Computed values

rocksalt CrN (space group No. 225) by DFT-PBE (remark: not the ground state) -> density of states within about 0.2 eV of the Fermi level 0.813 states/eV per atom, mean Fermi velocity 2.233 10⁵ m/s, spin polarisation near the Fermi level 78.44 %, largest spin moment on one atom 2.957 μB [experimental value: ordered moment 2.4 μB (for Cr, in the orthorhombic phase below the Néel point, by neutron diffraction)]
TiMoS₄ (space group No. 187), uniaxial [11̄00] strain of -0.75% by PBE+D3(BJ) (remark: doubtful: the average over energy may be far from the value at the Fermi level itself, and can even change the other way) -> density of states within about 0.2 eV of the Fermi level 0.194 states/eV per atom
AuInSn2 (space group P4mm) by DFT-PBEsol (remark: doubtful: the k-mesh, or the interpolation on it, may be too coarse) -> density of states within about 0.2 eV of the Fermi level 0.463 states/eV per atom, mean Fermi velocity 8.027 10⁵ m/s
VTa₂NbC₄ (space group No. 25), uniaxial [100] strain of -2.25% by r2SCAN+rVV10 (remark: doubtful: the average over energy may be far from the value at the Fermi level itself, and can even change the other way) -> density of states within about 0.2 eV of the Fermi level 0.387 states/eV per atom
TaP (space group No. 194), under an applied pressure of 7.5 GPa by r2SCAN+rVV10 -> density of states within about 0.2 eV of the Fermi level 0.325 states/eV per atom, mean Fermi velocity 4.074 10⁵ m/s
SrZn₂Sb₂ (space group No. 164), uniaxial [112̄0] strain of -3% by RPBE -> density of states within about 0.2 eV of the Fermi level 0.026 states/eV per atom, energy relative to the unstrained cell 5.448 meV/atom, uniaxial stress, positive in tension -1.941 GPa
Mn₆Co₂CN (space group No. 123), in the unit cell of Mn₆Hg₂CN by DFT-PBE -> density of states within about 0.2 eV of the Fermi level 1.023 states/eV per atom, spin polarisation near the Fermi level -12.36 %, largest spin moment on one atom 3.186 μB
NiAs-type NiTe by LAK -> density of states within about 0.2 eV of the Fermi level 0.569 states/eV per atom, mean Fermi velocity 5.055 10⁵ m/s
Hf₂ZrCN₂ (space group No. 107) by SCAN -> density of states within about 0.2 eV of the Fermi level 0.229 states/eV per atom
Ga2NP (space group R3m), -1.6% uniaxial strain along [0001] by DFT-PBEsol -> density of states within about 0.2 eV of the Fermi level 0.070 states/eV per atom, energy relative to the unstrained cell 2.818 meV/atom, uniaxial stress, positive in tension -3.632 GPa
HfNiSi₂ (space group No. 31), (001)-plane biaxial strain: +2.25% by DFT-r2SCAN -> density of states within about 0.2 eV of the Fermi level 0.276 states/eV per atom
Bi₂RuFeO₆ (space group No. 146) by DFT-PBE (remark: not the ground state) -> density of states within about 0.2 eV of the Fermi level 0.690 states/eV per atom, largest spin moment on one atom 3.454 μB
ordered Hf₀.₅Ti₀.₅C (space group No. 59), (010)-plane biaxial strain: +0.75% by DFT-PBE -> density of states within about 0.2 eV of the Fermi level 0.147 states/eV per atom, energy relative to the unstrained cell 1.906 meV/atom, mean in-plane stress, positive in tension 4.002 GPa
PbCdS₂ (space group No. 123), in the unit cell of SnCdS₂ by DFT-r2SCAN -> density of states within about 0.2 eV of the Fermi level 0.101 states/eV per atom
NbO₂ (space group No. 141), uniaxial [110] strain of -0.5% by DFT-PBEsol -> density of states within about 0.2 eV of the Fermi level 0.244 states/eV per atom, energy relative to the unstrained cell 0.243 meV/atom, uniaxial stress, positive in tension -1.190 GPa
NbWS₂Se₂, atomically thin sheet by GFN1-xTB (tight binding) -> density of states within about 0.2 eV of the Fermi level 0.701 states/eV per atom